First-principles data

| Formula | Space group | Case | Method | Remark | Result | measured |
|---|---|---|---|---|---|---|
| α-BiB3O6 | C2, No. 5 | +1.5% (100) biaxial strain | PET-MAD-S 1.6 (machine-learned potential) | doubtful: it relaxed to a cell whose proportions differ from the given one's by over 8%; without LO-TO splitting | highest optical phonon frequency at Γ 1434 cm⁻¹ | unstrained BiB3O6 (C2): highest zone-centre phonon = 1484 cm⁻¹ (single crystal, 300 K, polarized infrared reflectivity) |
| CrMnO4 | Cmmm, No. 65 | - | DFT-PBEsol | - | magnetization M 0.15 μB/atom | Mn0.5Cr0.5O2 (alloy, orthorhombically distorted rutile, CaCl2 type, Pnnm): saturation moment per atom = 0.107 μB |
| Li6CS | P-6m2, No. 187 | +3% (0001) biaxial strain | DFT-PBE | - | unit-cell parameter a 4.112 angstrom; unit-cell edge length c 7.196 angstrom; crystal density 1.350 g cm⁻³; ⟨d_NN⟩ 2.201 angstrom; smallest first-neighbour distance of sulfur 2.374 angstrom; maximum distance from S to its first-shell neighbors 2.831 angstrom | - |
| MgLa2TiO6 | P21/c | - | DFT-PBEsol | - | unit-cell parameter a 5.524 angstrom; unit-cell parameter b 5.573 angstrom; unit-cell edge length c 9.567 angstrom; crystal density 6.151 g cm⁻³; ⟨d_NN⟩ 2.052 angstrom; lattice parameter β (conventional cell) 125.2 deg | a = 5.564 Å (powder XRD, on the paper's own axes) |
| CdHgZn2Te4 | Cm | - | PET-MAD-S 1.6 (machine-learned potential) | - | mean atomic volume 31.8 Å^3/atom | - |
| Lu2PCl2Br | P2/m | - | PET-OMat-S+D3(BJ) (machine-learned potential) | - | heat of formation -1.73 eV/atom | - |
| Sc3InGa2N6 | C2, No. 5 | - | DFT (LDA) | - | mean atomic volume 10.6 Å^3/atom | - |
| ZrMoS4 | P-6m2 | -1.6% biaxial strain in the (0001) plane | DFT (LDA) | - | calculated E_g 0.00 eV | - |